Crystal; Symmetry; Case; Method; Remark; Cell volume per atom [Å³/atom]; experiment
Ta₂NbN₃; P-6; -2.4% isotropic strain within the (0001) plane; PET-OMat-S (machine-learned potential); -; 11.2; -
W2Ir3Co3; Amm2; -; LDA; doubtful; 12.7; -
Hf₃Ti₂MoN₆; Pm; -; r2SCAN; -; 10.7; -
inverse perovskite Lu₃InN; -; -; WC; -; 19.8; volume = 20.39 Å³/atom (diffraction)